LuNiGa2 (Cmcm); PET-OMat-S (machine-learned potential); shear modulus (VRH average): 50.91 GPa; polycrystalline Young's modulus (Hill): 129.8 GPa; Poisson's ratio ν_H in the Hill approximation: 0.275; polycrystalline longitudinal sound velocity: 4.199 km/s; speed of sound (shear waves, polycrystal): 2.339 km/s; Debye temperature (elastic): 303.7 K
GeNi (P6/mmm), (10-10) face, 5.7 Å thin film; WC; WF: 4.52 eV
AlAuCa (P4/nmm), (100) face, 19.3 Å thin film; PBEsol; WF: 3.63 eV
Pb7S2Se3Te2 (P-1); LDA; calculated energy separation between the highest filled and lowest empty states: 0.174 eV
K2PbW2O8 (R-3m); vdW-DF (remark: doubtful); conduction-band effective mass: 2.15 m0
O8Sn3Zr (I-42m); PBEsol (remark: doubtful: the cell and its end members may not have kept one structure); excess enthalpy over a mechanical mixture of P42/nmc ZrO2 and P42/nmc SnO2: -5.383 meV per atom
CFe2Ge2LaY (Cm); PBEsol (remark: without LO-TO splitting); highest-frequency Γ mode without LO–TO splitting: 858 cm-1
AuBa2Si (R3m), neutral Au vacancy (V_Au), periodic cell with 28 atoms; r²SCAN; average outward displacement of the defect's nearest neighbors: 0.147 angstrom; largest displacement of a host atom: 0.156 angstrom
CsP2RbZn2 (P-3m1); HSE06; calculated band gap E_g: 1.34 eV
In2S4Te (I4/m), neutral In vacancy (V_In), 28-atom supercell, elemental reference states; MACE-MPA-0 (machine-learned potential); E_f: 1.66 eV
V9Te2Se6 (P1); BEEF-vdW; DOS near E_F (about ±0.4 eV): 0.687 states/eV per atom
Ag2Au3Mg2Pd5 (C2/m); SevenNet-l3i5 (machine-learned potential); shear modulus (VRH average): 35.61 GPa; polycrystalline Young's modulus (Hill): 97.04 GPa; maximum zone-centre phonon frequency ω_max of the modelled cell: 232.3 cm-1; excess enthalpy over a mechanical mixture of C2/m Mg2Pd5Au5 and C2/m Mg2Pd5Ag5: -25.94 meV per atom; Poisson's ratio ν_H in the Hill approximation: 0.363; polycrystalline longitudinal sound velocity: 3.791 km/s
CrFe2Ir12Ta (Pmm2); PET-OMat-S (machine-learned potential) (remark: not the ground state); incompressibility: 262 GPa
Fe3Ge (Pm-3m), Ru substituting for Fe, 1 in 24; r²SCAN; unit-cell parameter a: 3.674 angstrom; average bond length at the dopant site (12 nearest neighbors): 2.625 angstrom; volumetric strain based on volume per atom: 0.683 %
UPt2Si2 (Fmmm); PBEsol+D3(BJ)-ATM; maximum atom-resolved spin moment: 1.932 μB; vs lab value: UPt2Si2 (P4/nmm): ordered moment = 1.67 μB (for U)
O7Si2Yb2, film, in (110) orientation,, thickness ~11 Å, Se replacing the outermost O atoms; r²SCAN (remark: 4f levels left out); electron affinity: 2.99 eV
Bi6O12Te (R-3), Zr substituting for Bi (Zr_Bi), on 1 of 12 sublattice sites; PBEsol; calculated energy separation between the highest filled and lowest empty states: 0.030 eV
Sr2IrAuC (P4/mmm), K substituting for Sr, 1 in 12; HSE12s; DOS near E_F (about ±0.4 eV): 0.268 states/eV per atom
HgMg2Se4Zn (I-42m), (100) face, 5.9 Å thin film; HSEsol; calculated lowest direct bandgap: 1.461 eV
scheelite-type LuO4V (I4_1/a), Pb substituting for vanadium (Pb_V), on 1 of 4 sublattice sites; HSE06; calculated width of the largest electronic gap close to E_F: 3.363 eV; calculated energy separation between the highest filled and lowest empty states: 0.041 eV; total magnetization of the cell: 0.998 μB; maximum atom-resolved spin moment: 0.265 μB; vs lab value: undoped LuO4V (I41/amd): band gap = 3.87 eV (luminescence excitation spectra)
Co2Fe13Ni (P4/mmm), Pd substituting for Co (Pd_Co) (site 1 of 2), on 1 of 4 sublattice sites; r²SCAN; unit-cell parameter a: 5.732 angstrom; lattice constant c: 5.721 angstrom; average bond length at the dopant site (8 nearest neighbors): 2.546 angstrom; volumetric strain based on volume per atom: 1.703 %
Au2CoCu2N2Ni3 (Fmmm); SevenNet-0 (machine-learned potential); enthalpy of formation: 0.08 eV per atom
AgInS3Ti (Cmcm), (010) face, 22.7 Å thin film; HISS (remark: doubtful: it includes the strain energy of another functional's geometry); surface energy: 0.38 J m-2
InSiTe3 (P-31m), S substituting for Te, 1 in 18; HSE06+D3(BJ); calculated width of the largest electronic gap close to E_F: 0.763 eV; calculated energy separation between the highest filled and lowest empty states: 0.763 eV
CuGe6Y2 (Amm2), (010) face, 8.0 Å thin film; BEEF-vdW; WF: 4.25 eV
CoFeNi (P4/mmm); PBEsol; incompressibility: 209 GPa; vs lab value: CoFeNi (alloy, Fm-3m): bulk modulus = 177 GPa (from single-crystal sound velocities)
KNbO3 (Pm), La substituting for K (La_K), on 1 of 6 sublattice sites; r²SCAN-L (remark: doubtful: it includes the strain energy of another functional's geometry); substitution energy: -3.27 eV
Al2Se4Zn (P-42m), Cu substituting for Zn (Cu_Zn), on 1 of 8 sublattice sites; r²SCAN; total magnetization of the cell: 1 μB; maximum atom-resolved spin moment: 0.278 μB
As2GaY6 (P-62m), (10-10) face, 6.8 Å thin film; HISS; WF: 2.78 eV
Cu9NiPt2 (P-3m1); SevenNet-0 (machine-learned potential) (remark: without LO-TO splitting); highest-frequency Γ mode without LO–TO splitting: 230 cm-1
AlGaO5Si (Cmc2_1); MACE-MPA-0 (machine-learned potential); speed of sound (shear waves, polycrystal): 4.599 km/s; Debye temperature (elastic): 713.6 K
Zr2Zn3 (Cmcm), (001) surface, 6.3 Å film; HSE06; WF: 4.08 eV